| Compound | Symmetry | Case | Theory | Result | experiment |
|---|---|---|---|---|---|
| Ra7BaPd2Te2 | P-3m1 | - | r²SCAN+rVV10 | net magnetic moment μ 0.00 μ_B/atom | - |
| rhombohedral calcium tantalum nitride CaTa2N4 | No. 166 | - | HSE06 hybrid DFT | highest Γ-point phonon frequency without LO–TO splitting (HSE06) 1051 cm⁻¹; IR intensity of the strongest mode (HSE06) 4426 km/mol per formula unit; volume-normalized sum of all IR mode intensities calculated with HSE06 92.91 km/mol per Å³; strongest IR line intensity normalized to the sum of all IR intensities, calculated with HSE06 49 %; HSE06 frequency of the most intense IR mode 555 cm⁻¹ | - |
| tetragonal Ir8NbSb8Sc4V3 | No. 81 | - | r2SCAN meta-GGA | calculated energy gap 0.73 eV | - |
| orthorhombic niobium digermanide | No. 62 | - | r2SCAN meta-GGA | mass per unit volume 7.75 g/cc; signed distance to the hull of all other phases (positive above) 77 meV per atom; cohesive energy 4.98 eV/atom; total DOS at the Fermi energy 0.51 per eV per atom | NbGe2 (CrSi2 type, P6222): density = 8.295 g/cm³ (X-ray density) |
| monoclinic ordered Cs2Te1.5S1.5(011) | No. 11 | - | r²SCAN+rVV10 | E_surf 0.24 J/m2 | - |
| Zr3NbPd2N | Fd-3m | - | DFT (PBEsol) | net magnetic moment μ 0.00 μ_B/atom | - |
| irarsite (AsIrS) | No. 198 | - | r²SCAN+rVV10 | mass per unit volume 10.22 g/cc; signed distance to the hull of all other phases (positive above) 5 meV per atom; cohesive energy 5.29 eV/atom | AsIrS (pyrite-type derivative): density = 10.23 g/cm³ (298 K, X-ray density) |
| orthorhombic Ba5CsNb2O18Ta4 | No. 47 | - | DFT (PBEsol) | shear modulus G 105 GPa; elastic modulus 267 GPa | - |
| rhombohedral AlC4NSi4 | No. 160 | - | r2SCAN meta-GGA | net magnetic moment μ 0.00 μ_B/atom | - |
| monoclinic I3NbS | No. 5 | - | r²SCAN+rVV10 | K0 14 GPa | - |
| orthorhombic AgGeO5Sb | No. 33 | - | r²SCAN+rVV10 | volume 13.8 Å^3/atom | - |
| NiAs-type MgS | P63/mmc | - | r2SCAN meta-GGA | clamped-ion permittivity ε∞ computed with the r2SCAN functional 4.94 | MgS (rock-salt, Fm-3m): electronic permittivity = 5.11 |
| triclinic copper(II) titanate | No. 2 | - | r²SCAN+U | mass per unit volume 5.04 g/cc; signed distance to the hull of all other phases (positive above) 40 meV per atom | - |
| cubic nickel rhodium silicide NiRh3Si8 | No. 221 | - | r2SCAN meta-GGA | ΔHf -0.49 eV/atom | - |
| monoclinic Fe3Pd2Se12Si | No. 15 | - | r2SCAN meta-GGA | ΔHf -0.30 eV/atom | - |
| orthorhombic ruthenium iridium oxide Ru7IrO16 | No. 71 | - | r2SCAN meta-GGA | net magnetic moment μ 0.03 μ_B/atom | - |
| trigonal N6Si2Ti3 | No. 164 | - | r2SCAN meta-GGA | −ε1/ε2 at 633 nm 0.01; reflectance R at λ = 633 nm 24 %; 633 nm reflectivity contrast between light polarizations 28 points; average interband ε2 from 800 to 2500 nm 12.1; average 700–1350 nm optical absorption per particle volume for a small spherical nanoparticle in water 20.0 μm² per μm³; average 400–700 nm optical absorption per particle volume for a small spherical nanoparticle in water 14.2 μm² per μm³ | - |
| CuMoO2 | R-3m | - | r²SCAN+U | ΔHf -1.43 eV/atom | - |
| rhombohedral lithium hafnium aluminum carbide LiHf3AlC4 | No. 160 | - | r2SCAN meta-GGA | room-temperature resistivity 60.4 μΩ cm | - |
| Heusler Ag2LiSn | - | - | r2SCAN meta-GGA | ΔHf -0.19 eV/atom | - |
| monoclinic sodium bismuth oxide Na12Bi4O11 | No. 8 | - | r²SCAN+rVV10 | calculated energy gap 1.29 eV | - |
| monoclinic dicopper selenide | No. 14 | - | r²SCAN+rVV10 | shear modulus G 19 GPa; elastic modulus 50 GPa | - |
| trigonal AlB8O3Sc6(01-13) | No. 164 | - | r2SCAN meta-GGA | E_surf 2.16 J/m2 | - |
| EuBe8As2P4 | Immm | (001) surface | r²SCAN+rVV10 | work function Φ 2.09 eV | - |
| Mg4CuAg3Sb4 | I-4m2 | - | r2SCAN meta-GGA | ΔHf -0.26 eV/atom | - |
| monoclinic silver tin antimonide AgSn2Sb3(101) | No. 9 | - | r²SCAN+rVV10 | E_surf 0.56 J/m2 | - |
| GeNb9O9Cl20F | P1 | - | r²SCAN+D4 | volume 21.1 Å^3/atom | - |
| 1T-stannic selenide | - | - | G0W0 with spin-orbit coupling | calculated energy gap 1.07 eV | optical gap = 1.21 eV (300 K, piezoreflectance) |
| rhombohedral calcium gallium nitride CaGa2N2 | No. 166 | - | r2SCAN meta-GGA | volume 13.2 Å^3/atom | - |
| orthorhombic SnTi3 | - | - | r2SCAN meta-GGA | volume 18.0 Å^3/atom | - |
| UOs2 | Fd-3m | - | r2SCAN meta-GGA | maximum on-site magnetic moment 1.90 μB; saturation magnetization 0.44 T; absolute DOS spin polarization at EF 54 %; energy of the lowest non-ferromagnetic order relative to the ferromagnetic state 36 meV per magnetic atom | - |
| cubic gallium monoarsenide | No. 216 | temperature: 300 | Boltzmann equation in PET-MAD, on a structure that the potential relaxed and DFT didn't | average lattice thermal conductivity at 300 K from the Boltzmann transport equation with a machine-learned potential 36.52 W/(m·K); largest eigenvalue of the κl tensor at 300 K (MLIP + BTE) 36.52 W/(m·K); MLIP-BTE phonon thermal conductivity at 300 K, minimised over all directions 36.52 W/(m·K); κL anisotropy (max/min) at 300 K from the phonon BTE with an ML potential 1.00; κL,avg (300 K, isotopically pure, BTE, MLIP) 37.29 W/(m·K); average phonon linewidth as a percentage of frequency at 300 K from a BTE calculation with a machine learning potential (MLP) 0.52 % | thermal conductivity = 46 W/(m K) (typical value) |